Simulation summary

Formula, Symmetry, System, Functional, Result, experimental value
cubic CrTiCl8, "F-43m, #216", -, PBE, largest atomic moment 1.63 μB; magnetisation 0.05 T; lead of parallel spins over the best other order 0.0 meV per magnetic atom, -
Li4GeO4, P-421c, -, r2SCAN, density 3.30 g/cm³; energy above competing phases 80 meV/atom; cohesive energy 4.46 eV/atom, -
LaRuSi, P4/nmm, -, r2SCAN, formation energy -0.84 eV per atom, -
tetragonal Pd2SiS4, "P4/nmm, #129", -, r²SCAN+rVV10, magnetic moment 0.00 μB per atom, -
monoclinic Cs2SiSe4, "C2/m, #12", -, r²SCAN+rVV10, volume 34.9 Å³ per atom, "volume = 35.12 Å³/atom (298 K, diffraction)"
monoclinic PaPtGe, "Cm, #8", no spin, r2SCAN, density 13.85 g/cm³; cohesive energy 6.28 eV/atom, -
triclinic AsClF6, "P1, #1", -, r²SCAN+D4, density 2.90 g/cm³, -
WMo2O6, P42nm, -, r²SCAN+U, density 7.46 g/cm³; states at Fermi level 0.006 per eV per atom, -